Q: What does PET-OMAD-S (machine-learned potential) give for orthorhombic Pt2Te3Se in Pmc21?
A: The volume is 23.5 Å^3/atom.

Task: estimate the SCAN result for rock-salt VN in Fm-3m.
Answer: volume 8.6 Å^3/atom
As measured, it has a volume of 8.82 Å³/atom (293 K, diffraction).

Task: estimate the PBEsol result for KReF6 in Fm-3m.
Answer: volume 22.9 Å^3/atom

Q: What does EAM (force field) give for monoclinic NiPtFe in C2?
A: The volume is 11.9 Å^3/atom.

Task: estimate the PBEsol result for Y2CrCo2Al in C2/m.
Answer: volume 16.1 Å^3/atom

Q: What does PET-OMat-S (machine-learned potential) give for tetragonal Zn3Ti2Hf in P4/mmm?
A: The volume is 16.4 Å^3/atom.

Q: What does PET-MAD-S 1.6 (machine-learned potential) give for CsRbMg4Hg4As6 in Fmmm?
A: The volume is 26.9 Å^3/atom.

Q: What does PBEsol give for orthorhombic CuIr4SrBaSb3 in I212121?
A: The volume is 21.0 Å^3/atom.

Task: estimate the PBEsol result for cubic GaCuIrV in F-43m.
Answer: volume 13.2 Å^3/atom

Task: estimate the mBEEF result for rhombohedral potassium hexafluoroosmate(V) in R-3m.
Answer: volume 15.2 Å^3/atom
As measured, KOsF6 (R-3) has a volume of 15.14 Å³/atom (diffraction).

Q: What does r2SCAN give for monoclinic Pb2Ta2Se3S in Cm?
A: The volume is 23.9 Å^3/atom.

Task: estimate the PET-OMAD-S (machine-learned potential) result for Y2SbTe in P4/mmm.
Answer: volume 28.2 Å^3/atom

Task: estimate the PET-MAD-S 1.6 (machine-learned potential) result for Sc5CuSe6S2 in R3m.
Answer: volume 23.5 Å^3/atom

Task: estimate the PBEsol result for tetragonal Al3PtCo2 in P4/mmm.
Answer: volume 12.3 Å^3/atom

Task: estimate the EAM (force field) result for L12 Cu3Ag.
Answer: volume 13.3 Å^3/atom

Q: What does HISS give for monoclinic Pd2Ir3CoY8 in Pm?
A: The volume is 22.5 Å^3/atom.

Q: What does PET-OMAD-S (machine-learned potential) give for triclinic AgGeSiP3 in P1?
A: The volume is 19.8 Å^3/atom.

Q: What does PBEsol give for α-Bi2O3 in P21/c?
A: The volume is 16.2 Å^3/atom.
Experiment gives it a volume of 16.51 Å³/atom (diffraction).

Task: estimate the PBEsol result for cubic tricopper silicide in Pm-3m.
Answer: volume 11.6 Å^3/atom

Task: estimate the r2SCAN result for monoclinic AlAg in P21/m.
Answer: volume 16.8 Å^3/atom
Experiment gives AlAg (R-3m) a volume of 17.18 Å³/atom (diffraction).

Q: What does r2SCAN give for cubic OsLaRa2O6 in Fm-3m (remark: not the ground state)?
A: The volume is 16.3 Å^3/atom.

Q: What does PBEsol give for Ba2CuAgAs2 in Amm2?
A: The volume is 30.2 Å^3/atom.

Task: estimate the PBEsol result for V8Ru in I4/mmm.
Answer: volume 12.9 Å^3/atom

Q: What does TM give for orthorhombic Sn2ZrHf5Ge in Amm2?
A: The volume is 20.9 Å^3/atom.

Q: What does MACE-MPA-0 (machine-learned potential) give for RuCo2Rh6 in Immm?
A: The volume is 13.6 Å^3/atom.

Task: estimate the PET-OMAD-S (machine-learned potential) result for beta-tungsten disilicide.
Answer: volume 13.3 Å^3/atom
In experiments on WSi2 (I4/mmm), the volume is 13.48 Å³/atom (diffraction).

Q: What does HSE06 give for Ta2V4FeIr in Pm?
A: The volume is 14.0 Å^3/atom.

Q: What does PET-OMat-S (machine-learned potential) give for tetragonal ZrNi2Ge2 in I4/mmm?
A: The volume is 14.9 Å^3/atom.

Q: What does PET-OMat-S (machine-learned potential) give for orthorhombic Al6Ag6Y2La in Fmmm?
A: The volume is 20.8 Å^3/atom.

Task: estimate the PBEsol result for tetragonal Ga8Co4Mg4CaSr2Ba in I4/mmm.
Answer: volume 20.2 Å^3/atom

Q: What does PET-OMat-S (machine-learned potential) give for orthorhombic Pt12NbTa3 in Fmm2?
A: The volume is 15.9 Å^3/atom.

Q: What does PBEsol give for orthorhombic Rh3IrRu2Zr2 in Fmmm?
A: The volume is 15.0 Å^3/atom.